Within PBE+D3(BJ), antiperovskite PbSr3O (No. 221) is found to have a mean atomic volume of 27.2 Å³ per atom. In experiments on it, the volume is 27.32 Å³/atom (diffraction).

face-centered cubic Al was studied in PBE, where its mean atomic volume equals 16.4 Å³ per atom. As measured, it has a volume of 16.41 Å³/atom (diffraction).

Within PBEsol, Ti2NbMo3 (Cmmm) (-2.4% biaxial strain in the (001) plane) is found to have a mean atomic volume of 15.4 Å³ per atom.

Al5P4As (No. 82) (uniaxial strain ∥ [001]: -1.2%) was studied in GFN1-xTB (tight binding), where its mean atomic volume equals 21.4 Å³ per atom.

Fe4EuKAs4 (No. 123) was studied in PBE+U, where its mean atomic volume equals 19.6 Å³ per atom.

Within PET-OMAD-S (machine-learned potential), WTiO5 (No. 107) (12 GPa) is found to have a mean atomic volume of 15.7 Å³ per atom.

Co3RuGeSi3 (No. 146) was studied in PET-OMat-S (machine-learned potential), where its mean atomic volume equals 11.9 Å³ per atom.

Within PET-OMAD-S (machine-learned potential), VTaN2 (No. 44) (uniaxial strain ∥ [010]: -3%) is found to have a mean atomic volume of 9.4 Å³ per atom.

Pb2KPCl2 (No. 187) was studied in PBE+D3(BJ), where its mean atomic volume equals 28.8 Å³ per atom.

Mg3HgS2Se2 (No. 156) (under biaxial strain of -2% in the (11-20) plane) was studied in PBEsol, where its mean atomic volume equals 24.6 Å³ per atom.

Within SevenNet-0 (machine-learned potential), Ta2W2CN3 (Imm2) (-1.2% uniaxial strain along [100]) is found to have a mean atomic volume of 10.8 Å³ per atom.

Within PET-OMat-S+D3(BJ) (machine-learned potential), YSc2N3 (C2/m) (+1% biaxial strain in the (100) plane) is found to have a mean atomic volume of 12.5 Å³ per atom.

MoNbN2 (No. 164) (uniaxial strain ∥ [0001]: +2%) was studied in MACE-MPA-0 (machine-learned potential), where its mean atomic volume equals 10.6 Å³ per atom.

Mo3W2Al (No. 6) (under biaxial strain of +1% in the (100) plane) was studied in EAM (force field), where its mean atomic volume equals 16.4 Å³ per atom.

SnGeO4 (No. 109) (under biaxial strain of -1.5% in the (001) plane) was studied in rigid-ion Morse (force field), where its mean atomic volume equals 10.5 Å³ per atom.

Within PBE, Cu7NaO4 (No. 12) is found to have a mean atomic volume of 14.2 Å³ per atom.